DFT results

crystal, symmetry, functional, bulk modulus [GPa], lab value
Ge4Hf2Ti3, "P21/c, No. 14", r²SCAN, 145, -
CSc3Zn, "Pm-3m, No. 221", r²SCAN, 100, -
InScTe3, "R3m, No. 160", r²SCAN, 23, -
Au3Pd4Y, "Pmma, No. 51", r²SCAN, 146, -
N5ScTi4, "R-3m, No. 166", r²SCAN, 279, -
CNiTi3, "Cmcm, No. 63", r²SCAN, 175, -
tetragonal antiperovskite AsCr3N, -, r²SCAN, 153, -
H2Mg2O3, "P-3m1, No. 164", r2SCAN+rVV10, 72, -
AsO10V3, "P-4, No. 81", r2SCAN+U, 37, -
Cl8Li6Zn, "Fm-3m, No. 225", r²SCAN, 31, -
ordered In0.75Ga0.25As, "P-43m, No. 215", r2SCAN+rVV10, 22, -
In3LaS6, "P21/m, No. 11", r²SCAN, 68, -
CuMn2O8P2, "P-1, No. 2", r2SCAN+U, 88, -
iron(III) oxychloride (FeOCl), "Pmmn, No. 59", r2SCAN+U+rVV10, 44, "bulk modulus = 45 GPa (FeOCl type, 6 K, XRD equation of state)"
FeGe2NdO7, "P21/c, No. 14", r2SCAN+U, 141, -
BeS5Zn4, "I-4, No. 82", r²SCAN, 82, -
MoRhTi3, "I4mm, No. 107", r²SCAN, 166, -
ordered Sr0.75Ca0.25ClF, "P4mm, No. 99", r²SCAN, 55, -
zinc-blende magnesium selenide, -, r2SCAN+rVV10, 51, "MgSe (Fm-3m): bulk modulus = 62.8 GPa (powder, energy-dispersive X-ray diffraction under pressure)"
O7V2Y2, "P-1, No. 2", r2SCAN+U, 114, -
AcO4Ta, "Cmc21, No. 36", r²SCAN, 147, -
KNO3Si2, "P6322, No. 182", r²SCAN, 80, -
Ti2Nb2C3, C2/m, r²SCAN, 220, -
OPdTi3, "I4/mcm, No. 140", r²SCAN, 174, -
AlMnTa, "Imma, No. 74", r²SCAN, 149, -
GeS4Sc5, "I4/m, No. 87", r²SCAN, 98, -
NiSc2Si, "P21/m, No. 11", r²SCAN, 101, -
Fe3IrSi4, R3, r²SCAN, 195, -
Co3Ni13, "Amm2, No. 38", r²SCAN, 220, -
CuSScSe, "P3m1, No. 156", r²SCAN, 84, -
CCdTi2, "P63/mmc, No. 194", PBEsol, 127, -
GeLuPd, "P-62m, No. 189", r²SCAN, 123, -